Sc$_3$Al$_2$GaN$_6$ (P3m1) by DFT-r2SCAN -> ΔH$_f$ -1.51 eV per atom
rubidium dichloroiodide (P6$_3$/mmc) by SCAN+rVV10 -> CBM effective mass 0.97 m0
Mg$_2$RhAl$_3$ (R-3m) by DFT-PBEsol -> compression modulus 97 GPa
PdNO2F6 (Cmmm), at 1.5 GPa by rVV10 -> net magnetization 0.10 Bohr magnetons per atom
CuGaC$_4$N$_4$ (P-43m), -0.75% uniaxial strain along [111] by DFT-HSE06 -> calculated minimum direct band gap 4.785 eV
HfNbMo$_6$ (P4/mmm) by DFT-PBEsol -> elastic tensor component C$_{33}$ 420.2 GPa, elastic tensor component C$_{44}$ 77.52 GPa, Poisson's ratio (Hill) 0.323, polycrystalline longitudinal sound velocity 5.812 km s⁻¹, speed of sound (shear waves, polycrystal) 2.975 km s⁻¹, Debye temperature derived from elastic moduli 393.5 K
In$_2$Al$_2$NP$_3$ (Amm2), -4.5% biaxial strain in the (001) plane, other dimensions held by DFT-PBEsol -> ΔE vs. the undeformed cell 53.88 meV atom⁻¹, mean in-plane stress (negative in compression) -10.65 GPa
In$_4$AlSb$_5$ (Imm2) by DFT-r2SCAN -> CBM effective mass 0.03 m0
SrCaPb$_2$TeSe$_3$ (Pm) by DFT (LDA) (remark: doubtful: it includes the strain energy of another functional's geometry) -> ΔH$_f$ -1.18 eV per atom
Mg$_3$BeTe$_4$ (P-43m) by DFT-PBEsol -> atomic volume 30.2 Å3/atom
antiperovskite Ba$_3$SnO (Pm-3m) by PBEsol+D3 -> atomic volume 31.2 Å3/atom [experiment: volume 32.34 Å³/atom (diffraction)]
C$_2$CuN$_2$S$_2$ (P2$_1$/c) by r2SCAN+D3(BJ) -> maximum spin magnetic moment on a single atom 0.515 μ_B [experiment: C2CuN2S2 (P-1): ordered moment 0.3 μB (for Cu, at 1.4 K, by neutron diffraction, on a powder)]
CaHgI2 (No. 166), (11-20) in-plane biaxial strain of +1.5% by PET-OMat-S (machine-learned potential) -> atomic volume 49.9 Å3/atom
K2HgSe (Fm-3m) by WC -> ΔH$_f$ -0.75 eV per atom
ScHfIrCu (F-43m) by DFT-r2SCAN -> electrical resistivity at 300 K 36.9 micro-ohm cm
Sr$_2$Ni$_4$SiGe$_3$ (Amm2) by MACE-MPA-0 (machine-learned potential) -> ΔH$_f$ -0.53 eV per atom
Y$_2$Sc$_3$In$_2$N$_7$ (R3m) by DFT-HSE06 -> cell parameter a 3.302 Å, unit cell dimension c 55.75 Å, calculated density 6.059 g/cm³, ⟨d$_{NN}$⟩ 2.308 Å, minimum distance from Sc to its nearest neighbors 2.266 Å, largest Sc–ligand distance in the first coordination shell 2.299 Å
NiAs-type cobalt(II) sulfide (P6$_3$/mmc) by SevenNet-0 (machine-learned potential) -> frequency of the lowest Γ-point optical mode (negative values denote imaginary frequencies) -38.77 cm-1
AuBiOSe (P4/nmm), on the lattice of AgBiOSe by SCAN (remark: doubtful: the gap is so narrow that the bands may be crossed or inverted) -> calculated minimum direct band gap 0.488 eV
TaWNb$_2$P$_4$ (Fmm2) by DFT-HSE06 -> calculated energy gap 0.00 eV
BaAl$_2$Te$_4$ (Cccm) by PET-MAD-S 1.6+D3(BJ) (machine-learned potential) -> atomic volume 35.0 Å3/atom [experiment: BaAl2Te4 (P4/nbm): volume 34.77 Å³/atom (diffraction)]
AlN (Fm-3m), at 5 GPa by DFT-HSE06 -> calculated energy gap 6.31 eV [experiment: AlN (P63mc) at ambient pressure: band gap 6.1 eV]
Ga$_2$AlP$_2$As (P3m1), +3.6% biaxial strain in the (0001) plane by DFT-PBEsol -> atomic volume 22.2 Å3/atom
β′-molybdenum(VI) oxide, +4.5% shear strain between [010] and [001] by DFT-r2SCAN -> long-wavelength index of refraction (isotropic average) 2.331 [experiment: unstrained MoO3 (Pnma): refractive index 2.3]
MnRh2Al3 (P4/mmm), +1% biaxial strain in the (110) plane by DFT-r2SCAN (remark: without LO-TO splitting) -> highest-frequency Γ mode without LO–TO splitting 389 cm-1
rock-salt HgS (Fm-3m) by HISS (remark: without LO-TO splitting) -> highest-frequency Γ mode without LO–TO splitting 85 cm-1 [experiment: HgS (cinnabar, P3121): highest zone-centre phonon 347.6 cm⁻¹ (powder, Raman spectroscopy)]
chromium nitride (P6$_3$mc) by PBEsol+DMFT -> maximum dynamically screened moment of a d shell in the paramagnetic state 0.295 μ_B, largest instantaneous d-electron local moment 1.869 μ_B, quasi-particle mass in units of the bare band mass 1.411
GaAl$_2$P$_3$ (I-4m2), -1.2% uniaxial strain along [001] by DFT-PBEsol -> ΔE vs. the undeformed cell 0.818 meV atom⁻¹, σ$_{uniaxial}$ (tensile > 0) -1.018 GPa
MnFe$_2$Ru (I4/mmm) by DFT-PBEsol -> frequency of the lowest Γ-point optical mode (negative values denote imaginary frequencies) 134.7 cm-1
YTlSSe (P-6m2), -2.4% uniaxial strain along [0001] by DFT-PBEsol -> ΔE vs. the undeformed cell 3.231 meV atom⁻¹, σ$_{uniaxial}$ (tensile > 0) -1.612 GPa
SrAg$_5$ (F-43m), at 1 GPa by WC (remark: doubtful) -> density of states within about 0.2 eV of the Fermi energy 0.483 states/eV per atom
CdCuOS (P4/nmm), +0.75% biaxial strain in the (100) plane by DFT-PBEsol (remark: without LO-TO splitting) -> highest-frequency Γ mode without LO–TO splitting 580 cm-1